1. β-Co2P2O7, (110) slab, slab thickness = 15.0 Å: GGA-PBEsol (remark: doubtful: the cell isn't fully relaxed) ionization potential 5.73 eV
2. SrZnGa2Sn intermetallic [Imm2, No. 44]: r²SCAN+rVV10 electronic density of states near the Fermi level (within about 0.4 eV) 0.210 states/eV per atom
3. CaCu2As2 (calcium copper arsenide) [P-3m1, No. 164], (11-20) slab, slab thickness = 8.0 Å: GGA-PBEsol work function 4.23 eV
4. Mg2Hg8S2Te7Se [Pm, No. 6]: HSE06 (remark: doubtful: it includes the strain energy of another functional's geometry) E_mix (ref. MgHg4SSe4 and MgHg4STe4, both R3m) -10.00 meV per atom
5. ZrBi intermetallic [P4/nmm, No. 129], (110) slab, slab thickness = 11.2 Å: rMS-RPBEl work function 3.92 eV
6. Nb3Mo3AgAl intermetallic [R3, No. 146], neutral Nb(Ag) center, periodic cell with 32 atoms: HSE06 electronic density of states near the Fermi level (within about 0.4 eV) 0.776 states/eV per atom
7. YPd3Au4 intermetallic [I4/mmm, No. 139], (100) slab, slab thickness = 10.2 Å: HSE06 electronic density of states near the Fermi level (within about 0.2 eV) 0.332 states/eV per atom
8. Cd2Hg2Mg5ZnSe10 [Pm, No. 6]: r²SCAN50 (remark: doubtful) extinction coefficient at 589 nm 0.000
9. Ga2Al2NP3 [R3m], neutral P vacancy (next to 1 Al and 3 Ga), 32-atom cell: r²SCAN+D4 calculated HOMO-LUMO energy gap ΔEHL 0.000 eV
10. CrNi6Sn intermetallic [P4/mmm, No. 123], Ti(Cr) center, 1/4 substitution: r²SCAN length of lattice vector a 3.624 Å, c 7.189 Å, mean dopant-site bond length (CN = 12) 2.524 Å, change in average atomic volume 0.530 %
11. chalcopyrite CuBS2, Sn(Cu) center, 1/8 substitution: HSE06 calculated widest band gap in the vicinity of the Fermi level 0.791 eV, calculated HOMO-LUMO energy gap ΔEHL 0.000 eV [experiment: undoped CuBS2 (I-42d): band gap = 3.61 eV (powder, UV-Vis diffuse reflectance)]
12. Nb2Mo3 [R-3m]: HSE06 calculated energy band gap 0.00 eV
13. Sn5Te7 (tin telluride) [P-3m1, No. 164], Bi(Sn) center (site 2 of 3), 1/15 substitution: r²SCAN (remark: doubtful: it includes the strain energy of another functional's geometry) substitution energy 0.02 eV
14. BaCaMg intermetallic [C2/m, No. 12]: r²SCAN+SOC electronic density of states near the Fermi level (within about 0.4 eV) 1.173 states/eV per atom
15. CaZnGe (calcium zinc germanide) [P6_3/mmc, No. 194], neutral Zn(Ge) center, supercell size: 24 atoms, reference: pure elements: r²SCAN defect formation energy 1.42 eV
16. UNiGa5 intermetallic [P4/mmm, No. 123], neutral Ga(Ni) center, periodic cell with 28 atoms: HSE06 (remark: not the ground state; doubtful) net spin magnetisation per cell 9.922 μB
17. Fr2PtH2 (francium platinum hydride) [I4/mmm, No. 139], (100) slab, slab thickness = 8.8 Å: r²SCAN+SOC (remark: doubtful: it includes the strain energy of another functional's geometry) surface energy per unit area 0.41 J m-2
18. In2CuMnS4 (indium copper manganese sulfide) [I-42m, No. 121], Tl(In) center, 1/8 substitution: HSE06 (remark: doubtful: the cells may differ in a second way, such as a distortion that only some of them made, so their differences needn't come from the stated change) substitution energy -0.91 eV
19. CrNi3Te4 (chromium nickel telluride) [P-43m, No. 215], neutral Cr(Te) center, periodic cell with 32 atoms: r²SCAN electronic density of states near the Fermi level (within about 0.4 eV) 0.680 states/eV per atom, spin polarisation near the Fermi level 7.82 %, net spin magnetisation per cell 10.81 μB, maximum site-projected spin moment 3.976 μB
20. Y4SiPTe2 [P2/m, No. 10], As(Si) center, 1/4 substitution: GGA-PBEsol electronic density of states near the Fermi level (within about 0.4 eV) 0.303 states/eV per atom
21. Fe4CoAl5 [P4/mmm], neutral O interstitial, 40-atom cell: r²SCAN (remark: doubtful) electronic density of states near the Fermi level (within about 0.4 eV) 0.503 states/eV per atom, spin polarisation near the Fermi level -50.81 %, net spin magnetisation per cell 16.09 μB, maximum site-projected spin moment 2.210 μB
22. BeCu2SiS4 [I-42m, No. 121]: r²SCAN length of lattice vector a 5.006 Å, c 10.60 Å
23. AgBiSBr2 [Cmcm, No. 63], neutral V(Ag) center, periodic cell with 30 atoms: r²SCAN (remark: doubtful: the moment doesn't fit the electron count, so bands are partly filled on this k-mesh) net spin magnetisation per cell 0.523 μB, maximum site-projected spin moment 0.054 μB
24. Sn3Si3CGe5 [Cm], Bi substituting for Ge (site 1 of 5), 1 in 15: r²SCAN length of lattice vector a 13.26 Å, b-axis length 4.041 Å, c 11.37 Å, mean dopant-site bond length (CN = 4) 2.770 Å, change in average atomic volume 2.064 %
25. LaIrRhSb2 (lanthanum iridium rhodium antimonide) [P4/nmm, No. 129], neutral Sb(Rh) center, periodic cell with 30 atoms: HSE06 electronic density of states near the Fermi level (within about 0.4 eV) 0.372 states/eV per atom
26. La8GeSe7 [I4/mmm, No. 139], P(Se) center (site 2 of 2), 1/14 substitution: r²SCAN+rVV10 substitution energy 0.60 eV
27. Cr16CoNi intermetallic [C2/m, No. 12]: PET-OMat-S (machine-learned potential) polycrystalline shear wave velocity 3.136 km s⁻¹, Debye characteristic temperature from elastic data 464.3 K
28. CoNi3Cu4 intermetallic [Fmm2, No. 42]: EAM (force field) polycrystalline shear wave velocity 2.692 km s⁻¹, Debye characteristic temperature from elastic data 396.1 K
29. Mg3LaY2Zn6In3 [C2, No. 5]: GGA-PBEsol ΔEf -0.32 eV/atom
30. CaMn4Al8 [Immm]: GGA-PBEsol (remark: not the ground state; doubtful: it relaxed to a cell whose proportions differ from the given one's by over 8%) electronic density of states near the Fermi level (within about 0.4 eV) 0.747 states/eV per atom
31. ZrCo4Au [F-43m], neutral Au vacancy, 24-atom cell: HSE06 electronic density of states near the Fermi level (within about 0.4 eV) 0.380 states/eV per atom, spin polarisation near the Fermi level -22.42 %, maximum site-projected spin moment 2.053 μB
32. Cs2TaClBr5 [I4mm], Te substituting for Cl, 1 in 4: HSE06 (remark: doubtful: it includes the strain energy of another functional's geometry) substitution energy 1.24 eV